{"compound": "cubic Laves phase ZrV2", "system": "biaxially strained by +2.4% in the (001) plane", "method": "DFT (PBEsol)", "volume [Å³/atom]": 16.1, "experiment": "unstrained ZrV2 (Fd-3m): volume 17.09 Å³/atom (diffraction)"}
{"compound": "pyrite-type palladium disulfide", "method": "r2SCAN meta-GGA", "volume [Å³/atom]": 17.3, "experiment": "PdS2 (Pbca): volume 18.99 Å³/atom (diffraction)"}
{"compound": "ScCu3In2O6", "space_group": "C2/m, No. 12", "system": "-2.25% axial strain in the [100] direction", "method": "MACE-MPA-0 (machine-learned potential)", "volume [Å³/atom]": 13.9}
{"compound": "Zr3TiSi4", "space_group": "Pm", "method": "PET-OMAD-S (machine-learned potential)", "volume [Å³/atom]": 16.6}
{"compound": "ordered Cd0.5Zn0.5O", "space_group": "R3m, No. 160", "method": "WC", "volume [Å³/atom]": 13.8}
{"compound": "Hg2ZnS2Se", "space_group": "P3m1, No. 156", "method": "PET-OMat-S (machine-learned potential)", "volume [Å³/atom]": 25.8}
{"compound": "HgZnSTe", "space_group": "R3m, No. 160", "method": "DFT (PBEsol)", "volume [Å³/atom]": 26.5}
{"compound": "Mn3Fe2Ni5", "space_group": "P4/mmm, No. 123", "method": "SevenNet-0 (machine-learned potential)", "volume [Å³/atom]": 12.0}
{"compound": "CoZnO2", "space_group": "R-3m, No. 166", "method": "rigid-ion Morse (force field)", "volume [Å³/atom]": 9.3}
{"compound": "CuGaCl4", "space_group": "Cmmm", "system": "at 6 GPa", "method": "PBE+D3", "volume [Å³/atom]": 18.9, "experiment": "CuGaCl4 (P-42c) at ambient pressure: volume 24.90 Å³/atom (288 K, diffraction)"}
{"compound": "GeSi2C3", "space_group": "P63mc", "system": "-1.6% biaxial strain in the (11-20) plane", "method": "GFN1-xTB (tight binding)", "volume [Å³/atom]": 11.3}
{"compound": "silicon(IV) oxide", "space_group": "P6_222, No. 180", "method": "non-SCC DFTB (tight binding)", "volume [Å³/atom]": 13.0, "experiment": "volume 13.23 Å³/atom (diffraction)"}